MgLa2TiO6 (C2/m), uniaxial strain ∥ [001]: -1.2% | r2SCAN meta-GGA (remark: without LO-TO splitting) | highest zone-center phonon frequency: 734 cm-1; vs measured: unstrained MgLa2TiO6 (P21/c): highest zone-centre phonon 722.2 cm⁻¹ (powder, Raman)
Hf2TiAl (P4/mmm) | DFT (PBEsol) (remark: without LO-TO splitting) | highest zone-center phonon frequency: 286 cm-1